Computed values

Q: What does the study of adsorption in HSE06+D4 (starting from r2SCAN's structures) give for the (20-1) surface plane of monoclinic AgAuSe (space group C2/m)?
A: The adsorption energy of O by HSE06+D4 is 2.59 eV, the adsorption energy of S by HSE06+D4 is 0.81 eV and the adsorption energy of O less that of S by HSE06+D4 is 1.78 eV.

Q: What does r2SCAN+rVV10 give for the (20-1) surface of CsBiSiS4 (space group P21/c)?
A: The surface energy is 0.29 J/m².

Task: estimate the r2SCAN, under hydrostatic pressure result for Ca3(BO3)2 (space group R-3c).
Answer: bulk modulus under hydrostatic pressure 86 GPa

Q: What does DFT (r2SCAN) give for monoclinic Mg2HgSe3 (space group Cc)?
A: The formation energy is -1.05 eV per atom.

Q: What does DFT (r2SCAN) give for the (110) surface plane of Heusler Co2VSn (nonmagnetic calculation)?
A: The surface energy is 1.25 J/m².

Q: What does hybrid DFT (HSE06) give for gamma-CuBr (space group F-43m)?
A: The volume is 23.6 Å³ per atom.
Experiment gives it a volume of 23.03 Å³/atom (diffraction).

Task: estimate the DFT (r2SCAN) result for orthorhombic Pr2Cu5Al5 (space group Pmmm).
Answer: shear modulus 54 GPa and Young's modulus 137 GPa

Q: What does r2SCAN+U give for the (110) surface plane of double perovskite Ba2MgMoO6?
A: The ionization energy is 5.60 eV.

Q: What does DFT (r2SCAN) give for the (221) surface plane of cubic Mo3Ir (space group Pm-3n)?
A: The surface energy is 3.06 J/m².

Task: estimate the DFT (r2SCAN) result for Zr2MoPd (space group Fm-3m).
Answer: formation energy -0.35 eV per atom

Task: estimate the DFT (r2SCAN) result for the (211) surface plane of cubic AcZn (space group Pm-3m).
Answer: surface energy 0.84 J/m²

Task: estimate the r2SCAN+U result for Co3O2(BO3) ludwigite.
Answer: density 5.36 g/cm³ and energy above competing phases 27 meV/atom

Task: estimate the DFT (r2SCAN) result for triclinic CuBe8Al7Si8N24 (space group P1).
Answer: volume 9.0 Å³ per atom

Q: What does DFT (r2SCAN) give for Th3IrSe2 (space group C2/m)?
A: The magnetic moment is 0.00 μB per atom.

Q: What does DFT (r2SCAN) give for the (010) surface of La3U2O10 (space group C2/m) (on: cation)?
A: The adsorption energy of OH on a metal or metalloid ion is -1.41 eV.

Q: What does r2SCAN+rVV10 give for the (130) surface plane of orthorhombic Cs2CdTe2 (space group Ibam)?
A: The surface energy is 0.23 J/m².

Q: What does DFT (r2SCAN) give for the (001) surface plane of orthorhombic CaGa2B2O7 (space group Cmcm)?
A: The surface energy is 1.21 J/m².

Task: estimate the DFT (r2SCAN) result for tetragonal V5Sb4 (space group I4/m).
Answer: bulk modulus 65 GPa

Q: What does DFT (r2SCAN) give for tetragonal Fe5Pd7 (space group P4/mmm)?
A: The volume is 13.9 Å³ per atom.

Task: estimate the DFT (r2SCAN) result for CoTi4Se8 (space group C2/m).
Answer: density 5.51 g/cm³, energy above competing phases -2 meV/atom, cohesive energy 4.56 eV/atom and states at Fermi level 0.35 per eV per atom

Q: What does hybrid DFT (HSE06) give for tetragonal CuZn2GaTe4 (space group I-4)?
A: The theoretical band gap is 1.48 eV.

Task: estimate the DFT (r2SCAN) result for tetragonal MnGaSn (space group I4/mmm).
Answer: theoretical band gap 0.00 eV

Q: What does DFT (r2SCAN) give for Cs3ScF6 (space group P4/mnc)?
A: The magnetic moment is 0.00 μB per atom.

Q: What does DFT (r2SCAN) give for monoclinic CuMg5O6 (space group C2/m)?
A: The largest atomic moment is 0.67 μB, the magnetisation is 0.00 T and the lead of parallel spins over the best other order is -5 meV per magnetic atom.